Calculated properties

- AuNiBaP(100) (P4/nmm), slab thickness = 3.9 Å: PET-OMat-S (machine-learned potential) surface energy 0.60 J/m2
- Fe3Si (Fm-3m): DFT (LDA) density of states within about 0.4 eV of the Fermi energy 1.033 states/eV per atom, spin polarization near the Fermi level 13.61 %, highest spin moment of any atom 2.424 μB; vs expt.: ordered moment 1.35 μB (DO3 ordered, for Fe, polarized neutron diffraction)
- PdRh₂Ni₂ (Immm): MACE-MPA-0 (machine-learned potential) average volume per atom 13.3 A^3/atom
- Au₄SrBa (P6/mmm), neutral missing gold atom (v_Au), 24-site supercell, all Δμ = 0 relative to the elemental phases: DFT-HSE06 (remark: doubtful: it includes the strain energy of another functional's geometry) defect formation energy 0.94 eV
- In₂Ni₂Ca(100) (I4/mmm), slab thickness = 6.5 Å: HISS theoretical band gap 0.00 eV
- Pt₇MnSi₂(100) (I4/mmm), slab thickness = 3.9 Å: DFT-HSE06 (remark: not the ground state; doubtful: it includes the strain energy of another functional's geometry) surface energy 1.87 J/m2
- Sc2Se2Te (Immm), (100) surface, 3.9 Å film: DFT-HSE06 theoretical Eg^dir 2.182 eV
- YZr4Ru5 (P4/mmm): DFT-r2SCAN density of states within about 0.2 eV of the Fermi energy 0.263 states/eV per atom
- Ca₄Sr₄SiGe₃ (I4mm): optPBE-vdW B0 32 GPa
- ZnBa₂NAs (P2₁/m): PBEsol+D3(BJ) formation energy per atom -0.97 eV atom⁻¹
- ZnSr₂O₃ (Immm): AM05 average volume per atom 14.9 A^3/atom
- Fe3Pt2Ni5 (P4/mmm): PBEsol+DMFT largest paramagnetic-state d-shell local moment at long times 2.390 μB, largest unscreened (instantaneous) d-shell local moment 2.691 μB
- SrTe(10-10) (P6₃/mmc), slab thickness = 4.0 Å: DFT-r2SCAN surface energy 0.44 J/m2
- HgInAu₆Mg₄ (P2/m): GAM formation energy per atom -0.23 eV atom⁻¹
- BiZnCu(110) (F-43m), slab thickness = 4.4 Å: BEEF-vdW E_vac − EF 3.51 eV
- CsCuBr3 (I4/mmm), (100) surface, 14.6 Å film: r²SCAN+SOC (remark: doubtful: it includes the strain energy of another functional's geometry) surface energy 0.14 J/m2